Q: What does EAM (force field) give for Pt4PdCu4 in I4/mmm?
A: The volume per atom is 13.1 Å³ per atom.

Q: What does SevenNet-l3i5 (machine-learned potential) give for SnGeSeTe in R3m, #160?
A: The volume per atom is 28.6 Å³ per atom.

In experiments on Lu2O3 (I213), the volume is 14.02 Å³/atom (diffraction).
Q: What does MACE-MPA-0 (machine-learned potential) give for lutetium oxide in R-3c, #167?
A: The volume per atom is 13.6 Å³ per atom.

Task: estimate the EAM (force field) result for Mg2Au4AgAl in R-3m.
Answer: volume per atom 18.2 Å³ per atom

Q: What does PBEsol give for HfTaN2 in P-3m1, #164?
A: The volume per atom is 11.2 Å³ per atom.

Q: What does PBEsol give for Y2LuNi3In3 in Amm2, #38?
A: The volume per atom is 19.2 Å³ per atom.

Q: What does r2SCAN give for ScWN3 in P2_1/m, #11?
A: The volume per atom is 14.0 Å³ per atom.

As measured, RbLaSe2 (R-3m) has a volume of 33.60 Å³/atom (153 K, diffraction).
Q: What does PET-OMat-S+D3(BJ) (machine-learned potential) give for RbLaSe2 in R-3m, #166?
A: The volume per atom is 33.3 Å³ per atom.

Task: estimate the PET-MAD-S 1.6+D3(BJ) (machine-learned potential) result for RhSbS3 in P2_1/m, #11.
Answer: volume per atom 20.2 Å³ per atom

Task: estimate the r2SCAN result for Ba4TeSeH4 in Cmmm, #65.
Answer: volume per atom 25.7 Å³ per atom

Q: What does HSE06 give for Ru2Ni3Pt5Pd2 in Imm2, #44 (remark: doubtful: the cells may be in different spin or electronic states, so their differences needn't come from the stated change)?
A: The volume per atom is 14.2 Å³ per atom.

Task: estimate the PBEsol result for Y5Au4Al in P4/mmm, #123.
Answer: volume per atom 22.5 Å³ per atom

Q: What does GFN1-xTB (tight binding) give for Si4CGe3 in Cm, #8?
A: The volume per atom is 19.6 Å³ per atom.

Task: estimate the r2SCAN result for Pt3AuPd2Cu6 in I4mm.
Answer: volume per atom 13.6 Å³ per atom

Q: What does SevenNet-0 (machine-learned potential) give for Hf2Ta6Si3Ge in C2, #5?
A: The volume per atom is 17.0 Å³ per atom.

Q: What does MACE-MPA-0 (machine-learned potential) give for IrNi2Sb6 in P-31m, #162?
A: The volume per atom is 22.3 Å³ per atom.

Task: estimate the PET-MAD-S 1.6+D3(BJ) (machine-learned potential) result for Ga3Al2SbN3As3 in P31m, #157.
Answer: volume per atom 16.9 Å³ per atom

Task: estimate the r2SCAN result for Sr2InSn in Fm-3m, #225.
Answer: volume per atom 33.2 Å³ per atom

Q: What does PBEsol give for Zr2RuSi2 in Immm, #71?
A: The volume per atom is 16.4 Å³ per atom.

In experiments on K2PuCl6 (C2/m), the volume is 31.14 Å³/atom (diffraction).
Q: What does PBEsol give for K2PuCl6 in C2/m, #12?
A: The volume per atom is 30.0 Å³ per atom.

Task: estimate the PET-OMat-S (machine-learned potential) result for Pt6Pd5Ga in Immm.
Answer: volume per atom 15.3 Å³ per atom

Q: What does r2SCAN give for Ti4Fe3Rh in P4/mmm, #123 (remark: doubtful)?
A: The volume per atom is 13.6 Å³ per atom.

Q: What does MACE-MPA-0 (machine-learned potential) give for Ba3La3AsP2Se3 in Cm, #8?
A: The volume per atom is 32.6 Å³ per atom.

Q: What does PBEsol give for Li2Nb2Se3S in P3m1, #156?
A: The volume per atom is 17.1 Å³ per atom.

Q: What does r2SCAN give for La2Al2Se in R-3m, #166?
A: The volume per atom is 27.0 Å³ per atom.

Q: What does r2SCAN give for LuCuO3 in R-3c, #167?
A: The volume per atom is 10.4 Å³ per atom.

Q: What does HSE06 give for La2ZnIrO6 in P21/c?
A: The volume per atom is 12.6 Å³ per atom.

Task: estimate the MACE-MPA-0 (machine-learned potential) result for Ba2AuO2I in R-3m, #166.
Answer: volume per atom 29.9 Å³ per atom

Task: estimate the r2SCAN result for Y2GaAu in Amm2, #38.
Answer: volume per atom 23.8 Å³ per atom

Task: estimate the MACE-MPA-0+D3(BJ) (machine-learned potential) result for YAl3O6 in C2/c, #15.
Answer: volume per atom 10.8 Å³ per atom

Task: estimate the r2SCAN result for Zr2V2Cu3AgGa8 in Fmm2 (remark: doubtful: the cells may be in different spin or electronic states, so their differences needn't come from the stated change).
Answer: volume per atom 15.5 Å³ per atom

Q: What does r2SCAN give for TaTi2Ni3Al18 in C2, #5?
A: The volume per atom is 14.8 Å³ per atom.